Q: What does r2SCAN meta-GGA give for tetragonal Pt2NiGe (space group I4/mcm, tetragonal)?
A: The volume is 13.9 Å³ per atom.

Task: estimate the r2SCAN meta-GGA result for tetragonal NdRe6Si2 (space group I4/mmm, tetragonal).
Answer: volume 16.4 Å³ per atom

Task: estimate the r²SCAN+rVV10 result for rhombohedral Hf2NCl2 (space group R-3m, rhombohedral).
Answer: volume 16.8 Å³ per atom

Task: estimate the r2SCAN meta-GGA result for LaIr2Si2 (space group P4/nmm).
Answer: volume 17.6 Å³ per atom
Measurements on LaIr2Si2 (I4/mmm) find a volume of 17.18 Å³/atom (diffraction).

Task: estimate the r2SCAN meta-GGA result for tetragonal BaAl6Ge2 (space group P4/mmm, tetragonal).
Answer: volume 20.3 Å³ per atom

Task: estimate the r2SCAN meta-GGA result for cubic WFeSi (space group F-43m, cubic).
Answer: volume 13.9 Å³ per atom

Q: What does r2SCAN meta-GGA give for orthorhombic arsenic(V) chloride (space group Pmmn, orthorhombic)?
A: The volume is 30.0 Å³ per atom.

Q: What does r2SCAN meta-GGA give for orthorhombic SrNi2Ge (space group Cmcm, orthorhombic)?
A: The volume is 19.3 Å³ per atom.